According to r²SCAN, NiZr2P (space group P2_1/m, no. 11) has a magnetic moment per atom of 0.00 μ_B/atom.
According to r2SCAN+rVV10, La2Sn2O7 (space group Fd-3m) has an incompressibility of 177 GPa. When it is measured, the bulk modulus is 190 GPa (polycrystal, ultrasonic resonance).
At the r²SCAN level, In2GeSe4 (space group C2/m, no. 12) shows a magnetic moment per atom of 0.00 μ_B/atom.
At the r2SCAN+rVV10 level, the Ga2MgGeN4(210) surface (space group Pmn2_1, no. 31) shows an IE (semilocal DFT) of 5.97 eV and an EA (semi-local DFT) of 3.17 eV.